compound, symmetry, system, expt., functional, remark, result
RbCuAlF6, P312, -, -, r²SCAN, -, volume 15.4 Å³ per atom
Mo3Pt4Co, Cmm2, -, -, vdW-DF, -, volume 15.6 Å³ per atom
Ge₂TiCl₇F, "Cm, #8", -, -, LDA, -, calculated smallest direct gap 1.525 eV
Hf2PdS6, P-1, -, -, SevenNet-0+D3(BJ) (machine-learned potential), doubtful: it relaxed to a cell whose proportions differ from the given one's by over 8%; without LO-TO splitting, highest zone-center phonon 467 cm⁻¹
C₄H₃Cl₂NS, "P2₁/c, #14", at a pressure of 6 GPa, "C4H3Cl2NS (P21/c) at ambient pressure: volume 15.05 Å³/atom (293 K, diffraction)", LDA, -, volume 10.7 Å³ per atom
Co₂Si, "P6₃/mmc, #194", -, "Co2Si (Pnma): formation enthalpy -27.6 kcal/mol (298 K, listed as formation energy)", PBEsol, -, formation energy -0.47 eV per atom
C₁₆H₄Cl₄N₄, "P1̄, #2", -0.5% biaxial strain parallel to (010), -, r2SCAN+D3(BJ)-ATM, -, "energy relative to the unstrained cell 0.035 meV/atom; mean in-plane stress, positive in tension -0.080 GPa"
PdCuIn₂Bi₄, "P3m1, #156", -, -, PET-OMat-S (machine-learned potential), without LO-TO splitting, highest zone-center phonon 141 cm⁻¹
Mg3S2Te, P63mc, -, -, r²SCAN, -, formation energy -1.40 eV per atom
CsMnOSe, P4/nmm, -, -, HSE06, not the ground state, calculated band gap 0.00 eV
HfTi4N5, Immm, +0.5% uniaxial strain along [010], -, PET-OMat-S (machine-learned potential), -, volume 10.1 Å³ per atom
dry ice (CO₂), -, -, -, evGW0@r2SCAN, -, calculated band gap 11.26 eV
PuAl2, Cmmm, -, -, PET-OMat-S (machine-learned potential), doubtful: it relaxed to a cell whose proportions differ from the given one's by over 8%, shear modulus (Hill average) 56.11 GPa; Young's modulus (Hill average) 129.0 GPa; Poisson's ratio (Hill average) 0.149; longitudinal speed of sound in a polycrystal 4.099 km/s; transverse speed of sound in a polycrystal 2.632 km/s; elastic Debye temperature 315.1 K
NiPtAu₂Ag₄, "Pm, #6", -3% biaxial strain parallel to (001), -, PBEsol, -, volume 15.2 Å³ per atom
Fe3Co2Pt6Ni, Amm2, at 4.5 GPa, -, PET-OMat-S (machine-learned potential), -, volume 12.9 Å³ per atom
Ni2AuSn4, R-3m, at 16 GPa, -, BLYP, -, density of states within about 0.2 eV of the Fermi level 0.313 states/eV per atom